DFT results

Task: estimate the PBEsol result for monoclinic Co2LiO2S2 (Cm) ((001) biaxial strain, ε = +2.4%) (remark: doubtful).
Answer: density of states within about 0.4 eV of the Fermi energy 0.570 states/eV per atom

Q: What does r2SCAN give for monoclinic Ge3N8Si3 (Cc)?
A: The ΔE_f is -0.71 eV/atom.

Q: What does PBE give for orthorhombic AsGaInP (Pmm2) (remark: doubtful: the gap is so narrow that the bands may be crossed or inverted)?
A: The calculated minimum vertical band gap is 0.080 eV.

Q: What does r2SCAN give for orthorhombic Ge2Si3Sn (Imm2) ((001) biaxial strain, ε = -2.4%)?
A: The longest Sn–X distance (X = first-shell neighbor) is 2.573 angstrom and the lattice strain perpendicular to the (001) planes is 1.794 %.

Task: estimate the PBE+D3(BJ) result for hexagonal NbS4W (P-6m2) (remark: without LO-TO splitting).
Answer: highest optical phonon frequency at Γ 419 cm⁻¹

Task: estimate the MEAM (force field) result for L10 CoNi (P4/mmm).
Answer: minimum optical phonon frequency ω_min at the Γ point (imaginary modes negative) 230.7 cm⁻¹

Task: estimate the PBEsol result for CsCl-type ruthenium monoaluminide ((111) biaxial strain, ε = -1.5%).
Answer: cell volume per atom 12.9 A^3/atom
In the lab, unstrained RuAl (Pm-3m) shows a volume of 13.39 Å³/atom (diffraction).

Task: estimate the r2SCAN result for monoclinic Cd2I3Sb3Si2 (Cm).
Answer: density of states within about 0.2 eV of the Fermi energy 0.289 states/eV per atom

Q: What does r2SCAN give for tetragonal Al8Cu4Y (I4/mmm) ((001) biaxial strain, ε = -1.5%)?
A: The calculated band gap E_g is 0.00 eV.

Task: estimate the LDA result for orthorhombic iron monoselenide (FeSe) (Cmme) ((001) biaxial strain, ε = +2.4%).
Answer: calculated band gap E_g 0.00 eV

Task: estimate the LAK result for monoclinic C2CrN2Nb3 (Cm).
Answer: density of states within about 0.2 eV of the Fermi energy 0.324 states/eV per atom

Task: estimate the PET-OMAD-S (machine-learned potential) result for a two-dimensional structure of MoTe4W (+1% equibiaxial in-plane strain).
Answer: ΔE vs. the undeformed cell 2.163 meV atom⁻¹ and mean in-plane stress (σ_xx + σ_yy)/2 (negative in compression) 0.947 N/m